DFT results

MoF5 (C2/m, #12) by vdW-DF3-opt2 -> lattice constant a 9.501 Å, lattice constant b 14.229 Å, lattice constant c 5.075 Å, cell angle β 97.18 degrees; vs observed: a = 9.65, b = 14.245, c = 5.31 Å (293 K, powder XRD, on the paper's own axes)
RhSb3 (Im-3, #204) by r²SCAN -> lattice constant a 9.316 Å; vs observed: a = 9.232 Å (skutterudite, 298 K)
δ-YH2 (Fm-3m, #225) by HSEsol -> lattice constant a 5.153 Å; vs observed: a = 5.205 Å
Ga2Sn2S5 (Pna21, #33) by revPBE+D3 -> lattice constant a 12.182 Å, lattice constant b 6.150 Å, lattice constant c 10.750 Å; vs observed: a = 12.41, b = 6.22, c = 10.88 Å (diffraction, on the paper's own axes)
alpha′-NaV2O5 by B3LYP -> lattice constant a 3.599 Å, lattice constant b 11.322 Å, lattice constant c 5.078 Å; vs observed: a = 3.61, b = 11.311, c = 4.8 Å (295 K, diffraction, on the paper's own axes)
Tl4Ta2S11 (P-1) by MS2 -> lattice constant a 7.930 Å, lattice constant b 9.018 Å, lattice constant c 13.226 Å, cell angle α 72.60 degrees, cell angle β 89.24 degrees, cell angle γ 85.05 degrees
IrS2 (Pnma, #62) by B3LYP -> lattice constant a 20.160 Å, lattice constant b 3.623 Å, lattice constant c 5.735 Å; vs observed: a = 19.791, b = 3.567, c = 5.624 Å (diffraction, on the paper's own axes)
DyCuGe (P63mc, #186) by r2SCAN+D3 -> lattice constant a 4.201 Å, lattice constant c 7.185 Å; vs observed: a = 4.231, c = 7.179 Å (polycrystal, 300 K, powder XRD)
B2 LuIr by r2SCAN+rVV10 -> lattice constant a 3.321 Å; vs observed: a = 3.33 Å (diffraction)
C15 YbAl2 by PBE+D3 -> lattice constant a 7.762 Å; vs observed: a = 7.884 Å (powder XRD)
Ti2InC MAX phase by BLYP -> lattice constant a 3.191 Å, lattice constant c 14.351 Å; vs observed: a = 3.13, c = 14.06 Å (MAX phase)
lacunar spinel AlV4S8 (F-43m, #216) by rev-vdW-DF2 -> lattice constant a 9.601 Å; vs observed: a = 9.656 Å (X-ray powder diffraction)
FeB-type LaSi by revPBE -> lattice constant a 8.500 Å, lattice constant b 4.032 Å, lattice constant c 6.093 Å; vs observed: a = 8.392, b = 3.999, c = 6.062 Å (X-ray diffraction, on the paper's own axes)
InBr3 (C2/m, #12) by r2SCAN+D4 -> lattice constant a 6.767 Å, lattice constant b 11.710 Å, lattice constant c 6.764 Å, cell angle β 108.96 degrees; vs observed: a = 6.646, b = 11.641, c = 6.633 Å (diffraction, on the paper's own axes)
orthorhombic GdScO3 by revPBE -> lattice constant a 5.804 Å, lattice constant b 8.086 Å, lattice constant c 5.544 Å; vs observed: a = 5.745, b = 7.931, c = 5.481 Å (orthorhombic perovskite, Pnma setting, powder X-ray diffraction, on the paper's own axes)
Ir by r2SCAN+D3 -> lattice constant a 3.831 Å; vs observed: a = 3.83 Å